Calculated properties

1. Rh5Pt4 [I4/mmm]: PBEsol+DMFT computed band gap E$_{g}$ 0.0 eV
2. RuCo2NiAl2 [P3m1], at 5 GPa: DFT-HSE06 atomic volume 12 Å^3/atom
3. rhombohedral HgZn$_{5}$S$_{4}$Te$_{2}$ [R3]: DFT-PBEsol Debye temperature Θ$_{D}$ from the average sound velocity 257.5 K
4. orthorhombic ordered SrCaSi$_{0.5}$Ge$_{0.5}$ [Imma], biaxially strained by -1.5% in the (001) plane: DFT-r2SCAN computed band gap E$_{g}$ 0.5 eV
5. rhombohedral PbBi$_{2}$ZrO$_{6}$ [R3]: MACE-MPA-0+D3(BJ) (machine-learned potential) bulk modulus B 75 GPa
6. cubic Cs$_{2}$LiGaF$_{6}$ [Fm$\bar{3}$m]: PET-MAD-S 1.6 (machine-learned potential) atomic volume 16 Å^3/atom; vs experiment: Cs2LiGaF6 (P-3m1): volume 17.20 Å³/atom (diffraction)
7. orthorhombic MnVO$_{4}$ [Pmc2$_{1}$]: r2SCAN+rVV10 magnetic moment per atom 0.7 μB per atom
8. cubic MnCo$_{7}$ [Fm$\bar{3}$m], biaxially strained by -1% in the (001) plane: DFT-PBEsol density of electronic states g(E) within roughly 0.2 eV on either side of the Fermi level 1.456 states/eV per atom, spin polarisation near the Fermi level -17.09 %, largest local magnetic moment (spin contribution) 1.814 μ_B, magnetocrystalline anisotropy energy (MAE, easy axis positive) 0.005 meV atom⁻¹, magnetocrystalline anisotropy energy per unit volume (positive values favor an easy axis) 0.073 MJ/m³, M$_{orb}$ for the most magnetic atomic species 0.016 μ_B
9. orthorhombic BaNiGe$_{2}$ [Cmcm]: DFT-HSE06 (remark: without LO-TO splitting) maximum zone-center phonon frequency (no LO-TO splitting) 225 cm-1
10. cubic KBiN$_{2}$ [Fd$\bar{3}$m], constrained to the KTaN$_{2}$ lattice: DFT-r2SCAN mean NN distance 2.355 Å, average distance from the Bi site to its 4 nearest neighbors 1.916 Å
11. orthorhombic ordered Cd$_{0.5}$Zn$_{0.5}$SnO$_{2}$ [Imm2], constrained to the MgSn$_{2}$ZnO$_{4}$ lattice: GW (G0W0 from HSE06) computed direct band gap 2.117 eV
12. trigonal Ta$_{4}$Nb$_{5}$ [P$\bar{3}$m1]: DFT-r2SCAN (remark: without LO-TO splitting) maximum zone-center phonon frequency (no LO-TO splitting) 200 cm-1
13. tetragonal MgY$_{2}$SiN$_{4}$ [I$\bar{4}$2m]: DFT-PBEsol computed band gap E$_{g}$ 1.2 eV
14. RhBiSe [P213], at 3 GPa: TASK computed band gap E$_{g}$ 0.5 eV
15. CuInHf2O6 [R3]: DFT-r2SCAN enthalpy of formation -2.8 eV per atom
16. VRh [Cmmm], -0.75% uniaxial strain along [010]: vdW-DF3-opt2 density of electronic states g(E) within roughly 0.2 eV on either side of the Fermi level 0.783 states/eV per atom, average electron speed at the Fermi level 2.726 10⁵ m/s
17. orthorhombic ordered Mg$_{0.25}$Cd$_{0.25}$Zn$_{0.25}$Hg$_{0.25}$Te [Pmm2], +1% uniaxial strain parallel to [010]: DFT-r2SCAN atomic volume 33 Å^3/atom
18. Ba2LuGaAu2Te6 [C2/m]: DFT-r2SCAN computed band gap E$_{g}$ 0.0 eV
19. tetragonal Sc$_{2}$CoGa [P4/mmm]: DFT-HSE06 computed band gap E$_{g}$ 0.0 eV
20. hexagonal Nb$_{3}$Co$_{2}$Al$_{3}$ [P$\bar{6}$2m]: DFT-PBEsol density of electronic states g(E) within roughly 0.2 eV on either side of the Fermi level 0.710 states/eV per atom, spin polarisation near the Fermi level -0.18 %, Voigt–Reuss–Hill shear modulus 77.20 GPa, Young's modulus (Voigt–Reuss–Hill average) 201.0 GPa, elastic stiffness coefficient c$_{11}$ 269.1 GPa, elastic stiffness coefficient c$_{12}$ 109.5 GPa
21. Cd6TeSe5 [P1]: DFT-r2SCAN atomic volume 27 Å^3/atom
22. orthorhombic TaMnNi$_{5}$Rh [Pmmm], +0.8% uniaxial strain parallel to [010]: vdW-DF-C09 density of electronic states g(E) within roughly 0.2 eV on either side of the Fermi level 0.807 states/eV per atom, spin polarisation near the Fermi level 3.72 %, largest local magnetic moment (spin contribution) 3.293 μ_B
23. tetragonal Hf$_{2}$OsIn [P4/mmm]: DFT-HSE06 (remark: doubtful) density of electronic states g(E) within roughly 0.2 eV on either side of the Fermi level 0.565 states/eV per atom, average electron speed at the Fermi level 3.832 10⁵ m/s
24. rhombohedral Rh$_{4}$Fe [R$\bar{3}$m]: DFT-HSE06 computed band gap E$_{g}$ 0.0 eV